Task: estimate the DFT-LDA result for ordered Sc0.625Al0.375N (R-3m) (remark: doubtful: it includes the strain energy of another functional's geometry).
Answer: enthalpy of formation -2.05 eV per atom

Q: What does MACE-MPA-0 (machine-learned potential) give for Cd3Cu2MgO6 (P4mm) (remark: doubtful: it includes the strain energy of another functional's geometry)?
A: The enthalpy of formation is -0.95 eV per atom.

Q: What does DFT (PBE) give for Bi3AlO6 (R3) (remark: without LO-TO splitting)?
A: The highest Γ-point phonon frequency is 591 1/cm.

Q: What does DFT (PBE) give for Cu (Fm-3m)?
A: The volume is 12.0 Å3/atom.
In experiments on it, the volume is 11.83 Å³/atom (diffraction).

Task: estimate the HSE06@PBE result for CdB2ZrO6 (R-3) (+2% biaxial strain parallel to (0001)).
Answer: calculated lowest direct bandgap 5.744 eV

Q: What does DFT (PBE) give for Hf3AlN (Cmcm) (+2.25% biaxial strain parallel to (001))?
A: The volume is 17.3 Å3/atom.

Task: estimate the DFT (PBE) result for VWNbO6 (Cm).
Answer: net magnetization 0.24 μB per atom

Q: What does GFN1-xTB (tight binding) give for ordered MoS0.5Se1.5 (P-6m2) (+0.75% biaxial strain parallel to (0001)) (remark: doubtful: it relaxed to a cell whose proportions differ from the given one's by over 8%)?
A: The harmonic average of the effective mass of holes over crystal directions is 1.493 mₑ, the strain energy is 1.084 meV per atom and the mean in-plane stress σ∥ (positive = tensile) is 1.163 GPa.

Task: estimate the DFT (PBE) result for TbReFe11 (Imm2) (remark: 4f levels left out).
Answer: calculated Eg sampled on the k-grid (possibly larger than the full-zone gap, set to 0 when less than 0.1 eV) 0.00 eV

Q: What does DFT-LDA give for MnO (I-4m2) (+1.5% biaxial strain parallel to (001))?
A: The net magnetization is 0.00 μB per atom.

Task: estimate the SevenNet-l3i5 (machine-learned potential) result for ScGaO3 (R32).
Answer: elastic stiffness coefficient c44 66.64 GPa

Q: What does DFT (PBE) give for InZn3 (Pmm2) (at the lattice parameters of CdZn3)?
A: The DOS within ~0.2 eV of EF is 0.360 states/eV per atom and the Fermi-surface average of vF is 11.48 10⁵ m/s.

Q: What does PET-OMat-S (machine-learned potential) give for MgGeN2 (P-6m2)?
A: The elastic stiffness coefficient c44 is 133.0 GPa.

Q: What does HSE06@PBE give for a 2D sheet of GeTe (biaxial in-plane strain ε = +1.5%)?
A: The CBM depth below vacuum is 3.23 eV.

Q: What does DFT (PBEsol) give for GeSn2N4 (R3m) (remark: doubtful: the gap is so narrow that the bands may be inverted)?
A: The CBM effective mass is 0.11 mₑ.

Task: estimate the PBE+D3(BJ) result for ordered Ga0.75Al0.25P (R3m) (at 6 GPa).
Answer: calculated energy gap 1.40 eV

Q: What does WC give for cubic diamond (C)?
A: The isotropic shear modulus μ (Hill approximation) is 528.1 GPa, the E_Hill is 1139 GPa, the elastic stiffness coefficient c11 is 1074 GPa, the elastic stiffness coefficient c12 is 139.4 GPa and the elastic stiffness coefficient c44 is 573.1 GPa.
Experiment gives C (Fd-3m) a shear modulus of 536 GPa (diamond, Voigt average of single-crystal constants), a Young's modulus of 1200 GPa (diamond, approximate value), a C11 of 1079 GPa (cubic, single crystal), a C12 of 125 GPa (diamond, single crystal, 298 K, adiabatic) and a C44 of 578 GPa (diamond, single crystal, 298 K, adiabatic).

Q: What does HSE03 give for altaite (PbTe) (uniaxial strain ∥ [001]: +0.5%)?
A: The calculated energy gap is 1.09 eV.
Measurements on unstrained PbTe (cubic, Fm-3m) find a band gap of 0.29 eV (300 K).

Task: estimate the DFT (PBEsol) result for Th2Cu (I4/mcm).
Answer: softest optical mode frequency at q = 0 (negative if unstable) 35.70 1/cm

Q: What does DFT (PBE) give for B2 CoFe (Pm-3m)?
A: The DOS within ~0.2 eV of EF is 0.719 states/eV per atom, the Fermi-surface average of vF is 3.431 10⁵ m/s, the spin polarization near EF is -61.63 %, the largest atomic spin magnetic moment is 2.769 μ_B and the total energy with respect to the Cmmm structure is -48.08 meV per atom.
In the lab, it shows an ordered moment of 2.8 μB (for Fe, ordered alloy, approximate, neutron diffraction and magnetization).

Task: estimate the DFT (PBEsol) result for AgCuCoSn (F-43m) (at 7.5 GPa).
Answer: DOS within ~0.2 eV of EF 0.696 states/eV per atom and Fermi-surface average of vF 4.778 10⁵ m/s

Task: estimate the PET-MAD-S 1.6 (machine-learned potential) result for ordered Sn0.5Ge0.5O2 (Cmmm) (uniaxial strain ∥ [001]: +1.5%).
Answer: strain energy 2.565 meV per atom and σ (uniaxial, tension positive) 5.032 GPa

Task: estimate the DFT (PBEsol) result for ZrVN2 (P-3m1) (-4.5% biaxial strain parallel to (0001), zero out-of-plane strain).
Answer: DOS within ~0.2 eV of EF 0.569 states/eV per atom, Fermi-surface average of vF 3.748 10⁵ m/s, strain energy 80.79 meV per atom and mean in-plane stress σ∥ (positive = tensile) -31.35 GPa

Q: What does DFT (PBEsol) give for MgCu2SnS4 (I-4) (+1.5% uniaxial strain along [001])?
A: The harmonic average of the effective mass of holes over crystal directions is 0.248 mₑ, the strain energy is 0.589 meV per atom and the σ (uniaxial, tension positive) is 0.677 GPa.

Q: What does HSE06 hybrid DFT give for a 2D sheet of SnIn2Se4?
A: The calculated energy gap is 0.00 eV.

Q: What does r2SCAN meta-GGA give for Mn2HgTe3 (I-4m2) (spins ferromagnetic)?
A: The volume is 33.2 Å3/atom.

Task: estimate the DFT-LDA result for HfTiSi2 (Pmmm).
Answer: calculated energy gap 0.00 eV

Q: What does DFT (PBEsol) give for V2O5 (P21/c) (remark: doubtful)?
A: The harmonic average of the effective mass of holes over crystal directions is 5.685 mₑ.

Task: estimate the DFT (PBEsol) result for SnGeTeSe (Cm).
Answer: calculated lowest direct bandgap 0.171 eV

Q: What does DFT (PBE) give for NbWO4 (Cmmm) (uniaxial strain ∥ [100]: -0.8%)?
A: The volume is 11.6 Å3/atom.

Task: estimate the PBEsol+D3(BJ) result for gamma-P3N5 (Imm2) (+2.4% biaxial strain parallel to (001), zero out-of-plane strain).
Answer: strain energy 18.06 meV per atom and mean in-plane stress σ∥ (positive = tensile) 12.61 GPa

Q: What does Tersoff (force field) give for ordered Si0.125Ge0.875 (Amm2) (uniaxial strain ∥ [010]: +2%) (remark: without LO-TO splitting)?
A: The highest Γ-point phonon frequency is 413 1/cm.